Calculated properties

HSE06 gives Ba2Ag8ZnHg [P-6m2] a mean atomic volume of 24 A^3/atom.

r2SCAN+rVV10 predicts that GeAs$_2$Te$_4$ [R$\bar{3}$m, No. 166] (-1.2% uniaxial strain along [1-100]) has a mean atomic volume of 28 A^3/atom.

PBEsol gives ZnYPd$_2$ [P4/mmm, No. 123] a mean atomic volume of 17 A^3/atom.

PBEsol predicts that ordered Ba$_{0.5}$Ca$_{0.5}$AuBi [P$\bar{3}$m1, No. 164] has a mean atomic volume of 28 A^3/atom.

PBEsol predicts that GaAlNAs [P222$_1$, No. 17] (-1% biaxial strain in the (010) plane) has a mean atomic volume of 16 A^3/atom.

PBEsol gives NbRh$_2$ [P6$_3$/mmc, No. 194] a mean atomic volume of 15 A^3/atom.

Measurements on Ni3Sn (P63/mmc) find a volume of 12.89 Å³/atom (diffraction). LDA predicts that Ni$_3$Sn [P6$_3$/mmc, No. 194] has a mean atomic volume of 12 A^3/atom.

vdW-DF-cx predicts that Ta2Pd [P4/nmm] (at 2 GPa) has a mean atomic volume of 17 A^3/atom.